Simulation summary

Compound & Space group & Case & Functional & Remark & CBM effective mass [m₀] & measured \\
\hline
PbTiGe$_{2}$O$_{7}$ & C2, monoclinic & - & r2SCAN meta-GGA & doubtful & 3.12 & - \\
Pb$_{3}$MoO$_{6}$ & C2/m, monoclinic & - & GGA-PBEsol & - & 0.59 & - \\
α-gallia & R$\bar{3}$c, rhombohedral & +2.4% biaxial strain in the (10-10) plane & GGA-PBEsol & - & 0.21 & Ga2O3 (alpha (corundum, rhombohedral), R-3c): electron mass 0.316 m_e (film, along c, infrared ellipsometry) \\
MgCd$_{3}$SeTe$_{3}$ & R3m, rhombohedral & - & SG4 & - & 0.09 & - \\
H$_{4}$GeNI$_{3}$ & R3, rhombohedral & - & DFT-LDA & doubtful: it relaxed to a cell whose proportions differ from the given one's by over 8% & 0.26 & - \\
CsRbO$_{2}$ & C2/c, monoclinic & - & DFT-LDA & - & 0.88 & - \\
PbZn$_{3}$SSe$_{3}$ & P3m1, trigonal & on the lattice of PbCd3SSe3 & HSE06 hybrid DFT & - & 0.26 & - \\
InAsO4 & C2221 & - & r2SCAN meta-GGA & - & 0.38 & - \\
tin(IV) sulfide & Fd$\bar{3}$m, cubic & +3.6% shear strain between [001] and [110] & GGA-PBEsol & - & 0.37 & - \\
C$_{6}$H$_{10}$S$_{2}$ & P2$_{1}$/c, monoclinic & - & HSE06+D3 & - & 0.82 & - \\
CO2-III & Cmce & at 4 GPa & HSE06+D3 & - & 0.94 & - \\
C18H18Cl2N2O2 & P-1 & - & r2SCAN+D3(BJ) & doubtful & 3.65 & - \\
C$_{6}$H$_{6}$BFO$_{2}$ & P2$_{1}$/c, monoclinic & +2% biaxial strain in the (010) plane & rVV10 & doubtful & 2.87 & - \\
GaAl$_{4}$As$_{4}$Sb & I$\bar{4}$m2, tetragonal & - & GGA-PBEsol & - & 0.11 & - \\
A-lanthanum(III) oxide & - & +1% uniaxial strain along [11-20] & WC & doubtful & 1.33 & - \\
La$_{2}$Hf$_{2}$O$_{5}$Se$_{2}$ & I4/mmm, tetragonal & -0.75% biaxial strain in the (001) plane & r2SCAN meta-GGA & - & 0.58 & - \\